[SOGGA] Al3Ga4Sb7 [P1], neutral Al antisite on the Ga site (site 2 of 2), periodic cell with 28 atoms: theoretical widest gap near the Fermi level = 0.741 eV, theoretical gap between filled and empty levels = 0.741 eV
[LDA] InMoMg2O6 [R3], Ca-for-Mg substitution (site 1 of 2), sublattice concentration 1/8 (remark: doubtful: the moment doesn't fit the electron count, so bands are partly filled on this k-mesh): theoretical widest gap near the Fermi level = 2.216 eV, theoretical gap between filled and empty levels = 0.000 eV
[r²SCAN] alpha-TeO2, In-for-Te substitution, sublattice concentration 1/8 (remark: doubtful: a missing or small moment may come from starting with too little spin, or none): theoretical widest gap near the Fermi level = 3.006 eV, theoretical gap between filled and empty levels = 0.000 eV [experiment: undoped TeO2 (α, P41212): optical gap = 3.75 eV]
[HSE] wurtzite CdTe [P6_3mc], Sn-for-Cd substitution, sublattice concentration 1/18: theoretical widest gap near the Fermi level = 1.052 eV, theoretical gap between filled and empty levels = 1.052 eV [experiment: CdTe (P63mc): band gap = 1.47 eV (film, UV-Vis absorption)]
[r²SCAN] CaMg2AsSb [P3m1], neutral Mg-on-Ca antisite, 45-atom cell: theoretical widest gap near the Fermi level = 1.305 eV, theoretical gap between filled and empty levels = 1.305 eV
[DSH] ThBaCs2S4 [P2/m], neutral S antisite on the Th site, periodic cell with 32 atoms: theoretical widest gap near the Fermi level = 2.556 eV, theoretical gap between filled and empty levels = 2.556 eV
[HISS] Mg3Cd3Zn2Se8 [P-4]: theoretical widest gap near the Fermi level = 2.876 eV, theoretical gap between filled and empty levels = 2.876 eV
[HSE] B5P2AsSb2 [R3m], Sn-for-Sb substitution (site 2 of 2), sublattice concentration 1/6 (remark: doubtful): theoretical widest gap near the Fermi level = 0.548 eV, net spin moment of the cell = 0.000 μB, largest spin moment on one atom = 0.000 μB
[AK13] ZnCd5S6 [Pm]: theoretical widest gap near the Fermi level = 2.804 eV, theoretical gap between filled and empty levels = 2.804 eV
[HSE12s] SnSi2N4 [Cc], neutral vacant Sn site, periodic cell with 28 atoms (remark: doubtful): theoretical widest gap near the Fermi level = 2.009 eV
[DD-PBE0] perovskite ZrLaNO2, neutral native O interstitial, periodic cell with 40 atoms: theoretical widest gap near the Fermi level = 2.978 eV, theoretical gap between filled and empty levels = 2.978 eV [experiment: undoped ZrLaNO2 (Pnma): band gap = 2.8 eV]
[r²SCAN] SnMnF6 [P-1]: theoretical widest gap near the Fermi level = 2.187 eV, theoretical gap between filled and empty levels = 2.187 eV
[HSE] Al2GaIn2As5 [I-4m2], neutral native Al interstitial, periodic cell with 50 atoms: theoretical widest gap near the Fermi level = 1.295 eV, theoretical gap between filled and empty levels = 0.000 eV
[GGA-PBEsol] Zn4RhY [F-43m]: theoretical widest gap near the Fermi level = 0.376 eV, theoretical gap between filled and empty levels = 0.376 eV
[LDA] clinopyroxene ZnCaGe2O6: theoretical widest gap near the Fermi level = 2.529 eV, theoretical gap between filled and empty levels = 2.529 eV
[DD-RSH-CAM] spinel Mg2SiO4, Be-for-Si substitution, sublattice concentration 1/4: theoretical widest gap near the Fermi level = 6.176 eV, theoretical gap between filled and empty levels = 0.000 eV, net spin moment of the cell = 2 μB, largest spin moment on one atom = 0.471 μB [experiment: undoped Mg2SiO4 (forsterite, Pnma): band gap = 8.7 eV (300 K, normal-incidence specular reflectance)]
[DD-PBE0] Zn5CdTe6 [R3]: theoretical widest gap near the Fermi level = 1.864 eV, theoretical gap between filled and empty levels = 1.864 eV
[SCAN+rVV10] Al6AsSb5 [Pmm2]: theoretical widest gap near the Fermi level = 1.059 eV, theoretical gap between filled and empty levels = 1.059 eV
[r2SCAN+rVV10] FeLa2NaO6 [R-3]: theoretical widest gap near the Fermi level = 1.396 eV, theoretical gap between filled and empty levels = 1.396 eV
[PBE0] AlRb3F6 [I4/m], neutral interstitial Cu atom, periodic cell with 30 atoms (remark: doubtful: the run may have ended in a false, metastable or unconverged electronic or spin state): theoretical widest gap near the Fermi level = 2.637 eV, theoretical gap between filled and empty levels = 0.000 eV, net spin moment of the cell = 0.500 μB, largest spin moment on one atom = 0.140 μB
[HSE] Mg2SrH6 [P-31m], Ca-for-Mg substitution, sublattice concentration 1/6: theoretical widest gap near the Fermi level = 3.984 eV, theoretical gap between filled and empty levels = 3.984 eV
[TASK] In2TeS, neutral vacant Te site in a sheet, periodic cell with 36 atoms: theoretical widest gap near the Fermi level = 1.331 eV, theoretical gap between filled and empty levels = 1.331 eV
[r²SCAN] Sn3PtS7Te [R3m], neutral S-on-Sn antisite, 24-atom cell: theoretical widest gap near the Fermi level = 0.621 eV, theoretical gap between filled and empty levels = 0.621 eV
[GGA-PBEsol] ScAlO3 perovskite [Pnma], Er substituting for Sc, 1 in 8: theoretical widest gap near the Fermi level = 2.750 eV, theoretical gap between filled and empty levels = 0.862 eV
[CAM-B3LYP] Bi2Sb2Se3Te3 [C2/m]: theoretical widest gap near the Fermi level = 2.768 eV, theoretical gap between filled and empty levels = 2.768 eV
[RS-DDH] ZnK2Si2O6 [C222_1], P-for-O substitution (site 4 of 4), sublattice concentration 1/24 (remark: doubtful): theoretical widest gap near the Fermi level = 3.894 eV
[DSH] RbTl3I4 [Cmmm]: theoretical widest gap near the Fermi level = 3.377 eV, theoretical gap between filled and empty levels = 3.377 eV
[HSE] orthorhombic TiBaO3, Rb-for-Ba substitution, sublattice concentration 1/8 (remark: doubtful: a missing or small moment may come from starting with too little spin, or none): theoretical widest gap near the Fermi level = 3.757 eV, net spin moment of the cell = 0.000 μB, largest spin moment on one atom = 0.000 μB [experiment: undoped TiBaO3 (tetragonal, P4mm): band gap = 3.3 eV]
[r2SCANh] beta-Ga2Se3 [Cc]: theoretical widest gap near the Fermi level = 2.182 eV, theoretical gap between filled and empty levels = 2.182 eV [experiment: band gap = 2.04 eV (β, 77 K, indirect, electroabsorption)]
[RS-DDH] double perovskite NbCoSr2O6 [Fm-3m]: theoretical widest gap near the Fermi level = 3.641 eV, theoretical gap between filled and empty levels = 3.641 eV
[DD-r2SCANH] Ga3NP2 [Imm2], neutral Ga antisite on the P site, periodic cell with 30 atoms: theoretical widest gap near the Fermi level = 0.905 eV, theoretical gap between filled and empty levels = 0.905 eV
[HSE] ZnCdMgSe3 [Cm], In-for-Zn substitution, sublattice concentration 1/6: theoretical widest gap near the Fermi level = 1.978 eV, theoretical gap between filled and empty levels = 0.000 eV